Computed values

C₅H₁₂O₄ [I4̄], under 2 GPa
functional: MS-B86bl
electron effective mass: 0.80 mₑ

F₆LiNaV [P312]
functional: r2SCAN+SOC
mean density of states in a window of roughly ±0.2 eV centred on EF: 0.851 states/eV per atom
largest single-site spin moment (m_max): 1.013 Bohr magnetons
maximum on-site orbital magnetic moment (absolute value): 0.123 Bohr magnetons

C [Fd-3m]
functional: r2SCAN
calculated energy gap: 4.33 eV
experimental value: band gap = 5.47 eV (diamond, undoped)

Al₂LaO₆Sc [P3̄m1]
functional: QSGW
calculated energy gap: 6.62 eV

Ga2TeS [P4/mmm]
functional: WC
mean density of states in a window of roughly ±0.2 eV centred on EF: 0.352 states/eV per atom
average Fermi velocity: 8.881 10⁵ m/s

Ag₂HgS₂Se₂Sn [Amm2]
functional: r2SCAN
E_form: -0.29 eV per atom

Al₄NPSb₂ [I4̄2m]
functional: r2SCAN
mass per unit volume: 3.938 g/cc
average nearest-neighbor distance ⟨dNN⟩: 2.191 Å
cell parameter a: 5.529 Å
cell length c: 21.88 Å
mean distance between the nitrogen site and the 4 closest atoms: 1.970 Å

Mo2CrTaN4 [P-3m1]
functional: r2SCAN+rVV10
mean density of states in a window of roughly ±0.2 eV centred on EF: 0.442 states/eV per atom

AtBi₃O₄ [P4/mmm]
functional: PBEsol
mean atomic volume: 19.2 A^3/atom

As₄Nb₃Te₄V [C2], under 6 GPa
functional: r2SCAN
mean atomic volume: 19.9 A^3/atom

Au2Cu2O3 [I41/amd]
functional: mBEEF
remark: doubtful
net spin moment: 0.28 μB per atom

Co₄IrNi₃ [C2/m]
functional: PBEsol
net spin moment: 1.09 μB per atom

AsBaHfO₈P [Cm], +1.6% (100) biaxial strain
functional: PET-OMat-S (machine-learned potential)
E_strain: 3.419 meV per atom
average in-plane stress (tensile positive): 2.115 GPa

AlAs₂In₂P [P3m1], under 3 GPa
functional: HSE12s
calculated Eg^dir: 1.479 eV

ordered AuIn₀.₅Ga₀.₅Te₂ [I4̄2m]
functional: r2SCAN
calculated energy gap: 0.00 eV

Co₂Ga₂Se₅ [P3̄m1], under 1.5 GPa
functional: r2SCAN+rVV10
net spin moment: 0.22 μB per atom

CoV₃ [Pm3̄n], +1% (110) biaxial strain
functional: HISS
mean density of states in a window of roughly ±0.2 eV centred on EF: 0.259 states/eV per atom
E_strain: 3.217 meV per atom
average in-plane stress (tensile positive): 4.204 GPa

BaClNPb [Pmm2], under 4.5 GPa
functional: r2SCAN
mean atomic volume: 24.7 A^3/atom

Ba₆BiCdSb [P6̄]
functional: SevenNet-0 (machine-learned potential)
bulk modulus B0: 20 GPa

cubic Cu₃N, -0.8% (110) biaxial strain
functional: HSE06
calculated Eg^dir: 1.590 eV
experimental value: Cu3N (Pm-3m): smallest direct gap = 2.15 eV (film, deposited in pure N2 at 5.0 Pa, Tauc plot)

Au2SiSe3 [Cc]
functional: PET-OMat-S+D3(BJ) (machine-learned potential)
bulk modulus B0: 36 GPa

InGaAlN3 [I212121]
functional: mBEEF
remark: doubtful: it includes the strain energy of another functional's geometry
E_rel (reference: Pmm2 ordering, 60% unlike pairs): -4.802 meV per atom

ZnInGaSe3Te [P1], P1 order with 67% unlike pairs
functional: PET-OMat-S (machine-learned potential)
VRH shear modulus G: 18.21 GPa
VRH Young's modulus: 45.57 GPa
highest Γ-point phonon frequency of the simulation cell: 237.2 cm^-1
E_rel (reference: P1 ordering, 100% unlike pairs): 5.569 meV per atom
Poisson's ratio (Hill): 0.251
speed of sound (longitudinal, polycrystalline): 3.286 km/s

HgK₂SSe₃Si [Cm]
functional: LDA
calculated Eg^dir: 0.899 eV

FeNi6Zn [P4/mmm]
functional: MACE-MPA-0 (machine-learned potential)
mean atomic volume: 11.3 A^3/atom

ordered Mg₀.₈₇₅Zn₀.₁₂₅ [P6̄m2]
functional: HSE12s
calculated energy gap: 0.00 eV

AuCl₃ [P2₁/c], under 4 GPa
functional: rev-vdW-DF2
mean atomic volume: 21.7 A^3/atom
experimental value: AuCl3 (P21/c) at ambient pressure: volume = 26.81 Å³/atom (diffraction)

Co₇Cu [Fm3̄m]
functional: r2SCAN
mean density of states in a window of roughly ±0.2 eV centred on EF: 0.888 states/eV per atom
spin polarization near the Fermi level: -68.57 %
elastic stiffness constant C11: 199.5 GPa
elastic stiffness constant C12: 204.8 GPa
elastic stiffness constant C44: 141.3 GPa
largest single-site spin moment (m_max): 1.896 Bohr magnetons

TiTaCo3Ag [R3m]
functional: r2SCAN
mass per unit volume: 10.05 g/cc
average nearest-neighbor distance ⟨dNN⟩: 2.543 Å
cell parameter a: 4.759 Å
cell length c: 12.98 Å
mean distance between the silver site and the 6 closest atoms: 2.563 Å

CaGe₄O₉ [C2], (010) plane strained biaxially by +1%, remaining dimensions unchanged
functional: PBEsol
E_strain: 1.846 meV per atom
average in-plane stress (tensile positive): 2.893 GPa

Mg2CdHgSe4 [I-42m]
functional: r2SCAN
ΘD (elastic): 196.4 K

Al₄Hf₅ [P6₃/mcm]
functional: PBEsol
min. optical phonon freq. at Γ (imag. as negative): 43.19 cm^-1